Within r2SCAN, WMoS4 [P-6m2] (+2% uniaxial strain along [11-20], other dimensions held) is found to have a theoretical smallest direct gap of 1.591 eV. In the lab, unstrained WMoS4 (alloy, P63/mmc) shows a smallest direct gap of 1.92 eV (80 K, reflectance).

Ge2 Se1 Te1 [No. 156] (uniaxial strain ε = +1.5% along [112̄0]) was studied in HSE06, where its theoretical smallest direct gap equals 0.604 eV.